Calculated properties

[SevenNet-0 (machine-learned potential)] orthorhombic Li₂NbO₆Ta (Amm2): E_form = -2.50 eV per atom
[HSE06] InBAs2 (R3m): theoretical energy gap = 0.00 eV
[r²SCAN] 1T-HfS₂ (P3̄m1): average electron effective mass = 0.61 m_e
[CHGNet 0.3.0 (machine-learned potential)] rhombohedral MnO₆SnTi₂ (R3), under biaxial strain of -1% in the (0001) plane: cell volume per atom = 11.8 Å^3/atom
[PBE] MoRuSe2Te2 (P2/m), at 2 GPa: maximum distance from Te to its first-shell neighbors = 2.872 Å, relative volume change = -1.954 %
[PET-OMat-S (machine-learned potential)] cubic Ag₂H₆MgZn (Fm3̄m): cell volume per atom = 10.3 Å^3/atom
[r²SCAN] S₃SeSnTa, atomically thin sheet, in-plane strain: +2%, biaxial (remark: doubtful): WF = 5.53 eV
[PBE] trigonal MoSe₅Te₃W₃ (P3m1), under biaxial strain of -1.5% in the (0001) plane: theoretical energy gap = 0.29 eV
[PBE] tetragonal O₂Si (P4₁2₁2), under an applied pressure of 4 GPa: cell volume per atom = 12.5 Å^3/atom; vs experimental value: O2Si (P41212) at ambient pressure: volume 14.11 Å³/atom (10 K, diffraction)
[r²SCAN] HfTa2Nb4N7 (C2/m): cell volume per atom = 11.1 Å^3/atom
[r²SCAN] GaAlN2 (P3m1), +0.8% biaxial strain in the (0001) plane: average electron effective mass = 0.27 m_e
[PBEsol] trigonal MgO₂Zn (P3m1): static k value = 7.7
[LDA] monoclinic C₅Ge₂Si₅ (Cm), under an applied pressure of 4 GPa: cell volume per atom = 12.3 Å^3/atom
[PBEsol] monoclinic C₄MoTa₂V (C2/m), under biaxial strain of +1% in the (001) plane: cell volume per atom = 10.4 Å^3/atom
[PBE] tetragonal Ge₂O₆TiZr (I4mm): average electron effective mass = 0.43 m_e
[PBEsol] hexagonal Ba₂H₃NO₆ (P6̄2m), under biaxial strain of +1.2% in the (0001) plane (remark: without LO-TO splitting): maximum zone-center phonon frequency (no LO-TO splitting) = 3657 1/cm
[PET-MAD-S 1.6 (machine-learned potential)] monoclinic CGeSi₆ (Cm), under biaxial strain of -1.2% in the (100) plane: strain-induced change in total energy = 3.424 meV/atom, mean biaxial stress (tension positive) = -2.556 GPa
[PBE+D3(BJ)] TiMoS4 (P-6m2) (remark: without LO-TO splitting): maximum zone-center phonon frequency (no LO-TO splitting) = 446 1/cm
[LDA] monoclinic Bi₂S₃Sb₂Te₃ (Cm), under biaxial strain of -1% in the (010) plane (remark: doubtful: the gap is so narrow that the bands may be inverted): average electron effective mass = 0.16 m_e
[PBE] Pb3CdSSe3 (R3m), -1% biaxial strain in the (0001) plane: theoretical direct band gap = 0.457 eV
[PBEsol] stannite-type Ag₂S₄SnZn, under biaxial strain of -1.5% in the (110) plane: cell volume per atom = 21.9 Å^3/atom
[PET-OMat-S (machine-learned potential)] tetragonal Ge₅Si₄Sn (I4̄m2), (001) biaxial strain, ε∥ = -3.6%, ε⊥ = 0 (remark: without LO-TO splitting): maximum zone-center phonon frequency (no LO-TO splitting) = 418 1/cm
[r²SCAN] orthorhombic B₃Ga₂P₅ (Imm2), -2.4% [001] uniaxial strain: average electron effective mass = 0.30 m_e
[PET-OMAD-S (machine-learned potential)] Pb2SnS2Se (P3m1): E_form = -0.51 eV per atom